DFT results

[LDA] GaSb (remark: doubtful: the gap is so narrow that the bands may be crossed or inverted): computed bandgap = 0.10 eV [expt.: band gap 0.72 eV (zinc blende, 300 K, optical absorption)]
[r2SCAN+D3(BJ)] Sn₂S₃Se (Cm), atomically thin sheet, 1 layer: mean distance to the closest neighbouring atom = 2.592 Å, thickness t measured between outermost atomic centres = 3.072 Å, a = 3.701 Å, b-axis lattice constant = 6.399 Å
[HSE06@PBE] In3AlGa2Se6, sheet: computed bandgap = 2.22 eV
[LDA] rutile-type SiO₂, F substituting for O, 1 in 16: computed maximum bandgap in the neighbourhood of the Fermi energy = 4.189 eV, computed E_LUMO − E_HOMO = 0.000 eV [expt.: undoped SiO2 (P42/mnm): optical gap 8.75 eV (single crystal, 290 K, optical absorption threshold)]
[r²SCAN] RhNb (P4/mmm), Zr substituting for Nb, 1 in 16: a = 2.869 Å, unit cell dimension c = 3.829 Å, mean distance between the dopant and its 12 nearest neighbours = 2.862 Å, ΔV/V (per-atom volumes) = 0.785 %
[SCAN] Al₃Ga₂As₅ (Cm), (112̄0) facet, 8.0 Å film: computed bandgap = 1.36 eV
[PBEsol] Rh₂BaAsP (I4mm), (100) facet, 7.9 Å film: surface formation energy = 1.01 J/m^2
[PET-OMAD-S (machine-learned potential)] Sc₅YN₆ (C2/m) (remark: without LO-TO splitting): highest Γ-point phonon frequency = 615 cm^-1
[PET-OMat-S (machine-learned potential)] InGaNAs (P3m1), neutral Ga vacancy, 36-atom cell, from the pure elements: formation energy E_f = 2.87 eV
[r²SCAN] Na5LiC6 (Imm2): relative permittivity εr (electronic contribution, averaged over directions) = 2.586, polarization-averaged long-wavelength refractive index = 1.608
[HSE06@PBE] Mo₂Se₃Te (P3m1): computed maximum bandgap in the neighbourhood of the Fermi energy = 1.047 eV, computed E_LUMO − E_HOMO = 1.047 eV [expt.: Mo2Se3Te (alloy, P63/mmc): optical gap 1.42 eV (1 layer, photoluminescence peak)]
[PBE] BaSe₂ (C2/c), (010) facet, 4.8 Å film: computed bandgap = 1.30 eV
[PBE] GeSe₂ (Fdd2), (100) facet, 6.9 Å film: IP = 5.36 eV
[PBE] Hf₃Ge₃N₈ (R3), neutral N self-interstitial, 28-atom cell: total spin magnetic moment of the cell = 1 Bohr magnetons, largest on-site spin moment = 0.357 Bohr magnetons
[rSCAN] BaGe5 (Imma): mean density of states in a window of roughly ±0.4 eV centred on EF = 0.250 states/eV per atom
[PET-MAD-S 1.6 (machine-learned potential)] Cd2PI (R3m): C44 = 5.13 GPa
[r2SCAN+rVV10] CrSiTe₃ (R3̄), atomically thin sheet, 1 layer: orientationally averaged effective hole mass (harmonic average) = 0.226 m0, largest on-site spin moment = 3.293 Bohr magnetons
[PBE] MoTaS₂Se₂ (P6̄m2), neutral S monovacancy, 24-atom cell, from the pure elements (remark: doubtful: it includes the strain energy of another functional's geometry): formation energy E_f = 2.70 eV
[optB88-vdW] GeBiSbTe₄ (R3m): electron band mass = 0.10 m0
[PBE+D3(BJ)] PtSn₃Se₈ (P2/m), neutral Se monovacancy (site 3 of 4), 24-atom cell: computed maximum bandgap in the neighbourhood of the Fermi energy = 0.349 eV, computed E_LUMO − E_HOMO = 0.349 eV
[r²SCAN] K₄Br₃Cl (Im3̄m): computed bandgap = 4.96 eV
[PBEsol] SnCs₂Br₅Cl (I4mm): atomic volume = 34.5 Å^3/atom
[r2SCAN+D3(BJ)] β-GaSe (P63/mmc), sheet, 3 layers: mean distance to the closest neighbouring atom = 2.445 Å, thickness t measured between outermost atomic centres = 20.89 Å, mean interlayer spacing ⟨d⟩ = 8.070 Å
[PBE] ZnPd₂La (P6₃/mmc), (101̄0) facet, 11.4 Å film (remark: doubtful: it includes the strain energy of another functional's geometry): surface formation energy = 1.37 J/m^2
[LDA] NbWS2Se2 (Cm), sheet, 2 layers: mean density of states in a window of roughly ±0.2 eV centred on EF = 0.554 states/eV per atom
[PBEsol] Ca₂NCl (R3̄m), (112̄0) facet, 5.4 Å film: surface formation energy = 1.10 J/m^2
[SevenNet-0 (machine-learned potential)] WC-type NbN (P-6m2), (11-20) surface, 8.8 Å film: surface formation energy = 2.10 J/m^2
[PET-OMat-S (machine-learned potential)] NiPdCoFe (Pmmm): incompressibility = 180 GPa
[PBE] Zn2SiO4 (I-42d), (110) surface, 7.5 Å film: IP = 7.65 eV
[r²SCAN] Ba2HfRuO6 (P4/mmm), F substituting for O (next to 2 Ru), 8.33% F (remark: not the ground state; doubtful): spin polarization near EF = -50.50 %, total spin magnetic moment of the cell = 3.775 Bohr magnetons, largest on-site spin moment = 1.403 Bohr magnetons
[vdW-DF2] NiSi (Pmmn), (010) facet, 9.8 Å film: mean density of states in a window of roughly ±0.2 eV centred on EF = 0.360 states/eV per atom
[PBEsol] B2 ZnTi (Pm3̄m), neutral Zn monovacancy, 32-atom cell, Ti-rich: formation energy E_f = 1.58 eV